First-principles data

GGA-PBEsol run on cubic MgNbCo2 (Fm-3m) finished: V/N = 13.3 Å³/atom
PBEsol+SOC run on cubic VCu7 (Fm-3m) finished: DOS within ~0.2 eV of EF = 0.633 states/eV per atom, largest atomic spin magnetic moment = 2.071 Bohr magnetons, largest absolute orbital contribution to an atom's magnetic moment = 0.018 Bohr magnetons
r²SCAN run on trigonal AuPbBi (P3m1), +2% biaxial strain in the (0001) plane, other dimensions held finished: DOS within ~0.2 eV of EF = 0.382 states/eV per atom, average Fermi velocity = 7.907 10⁵ m/s, ⟨σ∥⟩ (tension positive) = 1.046 GPa
r²SCAN run on hexagonal MgLu2B6 (P6/mmm), P6/mmm order with 33% unlike pairs finished: formation energy from the elements = -0.56 eV/atom
r²SCAN run on monoclinic TaNb10 (C2/m) finished: d_min(Nb–first shell) = 2.843 Å, maximum first-shell bond length around niobium = 2.873 Å
rVV10 run on trigonal ZnGeTe (P3m1) finished: formation energy from the elements = 0.04 eV/atom
HSE06 run on tetragonal TaPd6Al (P4/mmm), +1% uniaxial strain along [001] finished: DOS within ~0.2 eV of EF = 0.104 states/eV per atom
PBEsol+DMFT run on trigonal Zr3NbIn2C2 (P3m1) finished: largest local d moment surviving at long times in the paramagnet = 0.098 Bohr magnetons, largest instantaneous d-shell moment m_inst = 1.707 Bohr magnetons, quasiparticle mass renormalization = 1.045
HSE06 run on monoclinic In2Al4PSb5 (Cm), -3.6% biaxial strain in the (001) plane finished: unit-cell edge length a = 21.86 Å, unit cell dimension b = 4.217 Å, unit cell dimension c = 7.692 Å, D_calc = 4.828 g/cm^3, average nearest-neighbor distance = 2.554 Å, d_min(P–first shell) = 2.346 Å
rVV10 run on monoclinic C12H16CdN2S8 (C2/m), +0.8% biaxial strain in the (010) plane finished: V/N = 13.7 Å³/atom
HSE06 run on triclinic AgAu3Hg4S4 (P-1), -1.5% biaxial strain in the (100) plane finished: calculated E_gap = 2.02 eV
HSE06 run on Cs2Au2SeS5 (C2) finished: mean radius of the first coordination shell around the cesium site = 3.757 Å
HSE06 run on monoclinic B2Al2P3Sb (Cm) finished: bulk modulus = 106 GPa
r²SCAN run on hexagonal Zr3Ir2RhIn3 (P-62m) finished: formation energy from the elements = -0.76 eV/atom
HSE06+D3 run on trigonal ordered In0.875Ga0.125Se0.625S0.375 (P3m1), at 4.5 GPa finished: (V − V0)/V0 = -11.84 %
HSE06 run on tetragonal ordered LaPd2Ga0.5Al1.5 (P-4m2) finished: V/N = 19.7 Å³/atom
PET-OMat-S (machine-learned potential) run on monoclinic Ga2NP (Cm) finished: V/N = 15.9 Å³/atom
GGA-PBEsol run on orthorhombic ordered AuTe0.5S0.5 (Cmc21) finished: D_calc = 9.811 g/cm^3, unit cell dimension c = 8.086 Å, mean radius of the first coordination shell around the gold site = 2.771 Å
HSE06 run on hexagonal CoNiAs (P-62m) finished: calculated E_gap = 0.00 eV
rev-vdW-DF2 run on V3Se2Te4 (P3m1) finished: DOS within ~0.2 eV of EF = 0.612 states/eV per atom, spin polarization P close to the Fermi level = -14.47 %, largest atomic spin magnetic moment = 0.876 Bohr magnetons
GGA-PBEsol run on trigonal Pb7Bi2 (P-31m), -0.8% biaxial strain in the (0001) plane (remark: doubtful: the k-mesh, or the interpolation on it, may be too coarse) finished: DOS within ~0.2 eV of EF = 0.622 states/eV per atom, total energy per atom referenced to zero strain = 1.232 meV/atom, ⟨σ∥⟩ (tension positive) = -0.642 GPa
GGA-PBEsol run on monoclinic ordered W0.6Mo0.4N (Cm), +0.5% biaxial strain in the (001) plane finished: DOS within ~0.2 eV of EF = 0.516 states/eV per atom, total energy per atom referenced to zero strain = 0.942 meV/atom, ⟨σ∥⟩ (tension positive) = 3.324 GPa
r²SCAN run on LuNi2 Laves phase (Fd-3m) finished: DOS within ~0.2 eV of EF = 0.596 states/eV per atom, Voigt–Reuss–Hill shear modulus = 59.41 GPa, E_Hill = 156.6 GPa, elastic tensor component C11 = 201.6 GPa, elastic tensor component C12 = 114.0 GPa, elastic tensor component C44 = 72.86 GPa
GGA-PBEsol run on monoclinic NiAg2CuO4 (P2/m), +0.5% biaxial strain in the (001) plane (remark: doubtful) finished: total energy per atom referenced to zero strain = 0.274 meV/atom, ⟨σ∥⟩ (tension positive) = 1.133 GPa
MACE-MPA-0 (machine-learned potential) run on rhombohedral PdCuSn6 (R-3) finished: Voigt–Reuss–Hill shear modulus = 6.66 GPa, E_Hill = 19.15 GPa, elastic tensor component C11 = 74.49 GPa, elastic tensor component C12 = 58.24 GPa, elastic tensor component C13 = 49.33 GPa, elastic tensor component C33 = 46.53 GPa
GGA-PBEsol run on hexagonal NbS (niobium monosulfide) (P-6m2) finished: V/N = 15.2 Å³/atom [expt.: volume = 15.55 Å³/atom (diffraction)]
HLE16 run on triclinic C14H14N4O6 (P-1), +1.5% uniaxial strain along [100] finished: calculated E_gap = 2.11 eV
GGA-PBEsol run on tetragonal Ti2Zr2O (P4/mmm) finished: V/N = 16.2 Å³/atom
SOGGA run on orthorhombic Ce2Li2O2TeS (Imma) finished: formation energy from the elements = -2.18 eV/atom
r²SCAN run on orthorhombic V3NiGe2Si2 (Pmm2) finished: V/N = 13.3 Å³/atom
GGA-PBEsol run on Nb5Ni (Cmmm), +1% uniaxial strain along [001] finished: V/N = 16.4 Å³/atom [expt.: unstrained Nb5Ni (Fd-3m): volume = 16.44 Å³/atom (diffraction)]
PET-OMAD-S (machine-learned potential) run on CaLaAuCd (F-43m), on the lattice of CaLaAuZn finished: polycrystalline longitudinal elastic wave velocity vl = 3.542 km/s, S-wave velocity of the polycrystalline material = 1.720 km/s, θD from the mean sound velocity = 198.3 K